First-principles data

PtNi6Al in P4/mmm by PET-OMat-S (machine-learned potential) → Hill-averaged shear modulus GH 83.08 GPa, Hill Young's modulus EH 218.2 GPa, C11 260.2 GPa, C12 159.8 GPa, C13 163.4 GPa, C33 259.1 GPa
tetragonal Ge3Si in No. 115 by GGA-PBE → a 4.021 Å, unit-cell edge length c 5.686 Å, D_calc 4.444 g/cm^3, mean distance to the closest neighbouring atom 2.452 Å
trigonal ZnHgSe2 in No. 156 by Stillinger-Weber (force field) (remark: without LO-TO splitting) → ω_max(Γ) 323 cm^-1
monoclinic CrNb3Hf3N7 in No. 8, +1.5% biaxial strain in the (010) plane, other dimensions held by DFT-LDA → D(E) averaged from about 0.4 eV below to about 0.4 eV above EF 0.352 states/eV per atom, E(ε) − E(0) 9.056 meV/atom, mean in-plane normal stress in the tension-positive convention 9.189 GPa
ZrSn3S6Te2 in Cm, +3.6% biaxial strain in the (001) plane by WC+SOC → computed bandgap energy 0.00 eV
monoclinic Sn4Ge3 in No. 12 by GGA-PBE → a 13.49 Å, lattice parameter b 4.368 Å, unit-cell edge length c 6.744 Å, D_calc 6.444 g/cm^3, mean distance to the closest neighbouring atom 2.929 Å, lattice parameter β (conventional cell) 116.0 °
monoclinic Mo3WS5Se3 in No. 6, +2% uniaxial strain along [010] by PET-OMat-S+D3(BJ) (machine-learned potential) → cell volume per atom 18.6 Å3/atom
Ge3Si5C5Sn3 in P3m1, +2% uniaxial strain along [1-100] by rev-vdW-DF2 → average Poisson strain -0.488 %
monoclinic Cr5Sr6O15 in No. 5 by PBE+U → E_f -2.69 eV/atom
SnSe, sheet, on the lattice of PbSe by HSE → computed smallest direct gap 1.388 eV
trigonal Zn2MgO3 in No. 156, +1.2% biaxial strain in the (0001) plane by PET-MAD-S 1.6 (machine-learned potential) → cell volume per atom 11.9 Å3/atom
hexagonal close-packed Tc by SevenNet-l3i5 (machine-learned potential) → cell volume per atom 14.6 Å3/atom [expt.: volume = 14.30 Å³/atom (diffraction)]
MoNbAg2Al4 in Pmm2, -2.4% biaxial strain in the (100) plane, other dimensions held by PET-MAD-S 1.6 (machine-learned potential) → E(ε) − E(0) 18.34 meV/atom, mean in-plane normal stress in the tension-positive convention -7.994 GPa
trigonal Cr2Te3 in No. 163, +2% biaxial strain in the (0001) plane by GGA-PBEsol → a 6.897 Å, unit-cell edge length c 11.73 Å, D_calc 6.691 g/cm^3, mean distance to the closest neighbouring atom 2.698 Å, shortest Te nearest-neighbour distance 2.694 Å, maximum first-shell bond length around tellurium 2.758 Å [expt.: unstrained Cr2Te3 (P-31c): a = 6.814, c = 12.073 Å (diffraction), density = 7 g/cm³]
orthorhombic Ti2CaBaO6 in No. 25, +3% uniaxial strain along [010] by r²SCAN → cell volume per atom 12.4 Å3/atom
TiO2 in P3221 by GGA-PBEsol → computed smallest direct gap 3.337 eV [expt.: TiO2 (anatase, I41/amd): smallest direct gap = 3.5 eV]
hexagonal BP in No. 194, +1% uniaxial strain along [1-100] by DFT-LDA → cell volume per atom 15.5 Å3/atom [expt.: unstrained BP (F-43m): volume = 11.68 Å³/atom (diffraction)]
orthorhombic BiCuO2 in No. 62 by GGA-PBEsol → direction-averaged hole mass mh (harmonic mean) 2.224 m0
rhombohedral CsBrF6 in No. 148, -1.5% uniaxial strain along [0001] by GW (G0W0@PBEsol) → computed bandgap energy 7.07 eV
Ba3SnTi2O9 in Cmmm by rigid-ion Morse (force field) → bulk modulus K 160 GPa
tetragonal AlGaP2 in No. 115, -1.5% uniaxial strain along [100] by GFN1-xTB (tight binding) → E(ε) − E(0) 1.626 meV/atom, tension-positive uniaxial stress -1.601 GPa
ReMoO6 in P4mm, +3% uniaxial strain along [100], other dimensions held by r²SCAN → D(E) averaged from about 0.2 eV below to about 0.2 eV above EF 0.171 states/eV per atom
Li8GeO6 in P63cm, +4.5% uniaxial strain along [1-100], other dimensions held by DFT-LDA → electron effective mass 0.62 m0
tetragonal InCaRbP2 in No. 115, +2.4% biaxial strain in the (001) plane by PBEsol+D3(BJ) → cell volume per atom 32.7 Å3/atom
trigonal Mo2Nb2CN3 in No. 156 by rev-vdW-DF2 → D(E) averaged from about 0.2 eV below to about 0.2 eV above EF 0.271 states/eV per atom
tetragonal VGaSr2O6 in No. 123 by GGA-PBE (remark: doubtful: it includes the strain energy of another functional's geometry) → E_f -2.45 eV/atom
rhombohedral AlRuLa2O6 in No. 148, -1% uniaxial strain along [0001] by GGA-PBE → D(E) averaged from about 0.2 eV below to about 0.2 eV above EF 0.469 states/eV per atom, spin polarisation in the vicinity of the Fermi level -93.24 %, largest on-site spin moment 0.738 μ_B, E(ε) − E(0) 0.717 meV/atom, tension-positive uniaxial stress -1.761 GPa
MnTe in Fm-3m by SCAN (remark: not the ground state) → net spin moment 2.46 μB per atom
Bi5SbSeTe8, nanosheet, -0.75% uniaxial strain along a shortest lattice vector by PBE0@PBE → computed smallest direct gap 2.113 eV
FeCo3PtNi3 in P4mm, -1% uniaxial strain along [001] by BLYP → computed bandgap energy 0.00 eV
tetragonal SnMgGe2O4 in No. 107, at 1.5 GPa by r2SCAN0 → computed bandgap energy 2.50 eV
tetragonal NiHfGe in No. 129 by RPBE → D(E) averaged from about 0.2 eV below to about 0.2 eV above EF 0.449 states/eV per atom